Simulation summary

Compound & Symmetry & Functional & Volume [Å³ per atom] & measured \\
\hline
Cs2NaAl3F12 & R-3m & r2SCAN+rVV10 & 14.2 & volume = 14.44 Å³/atom (diffraction) \\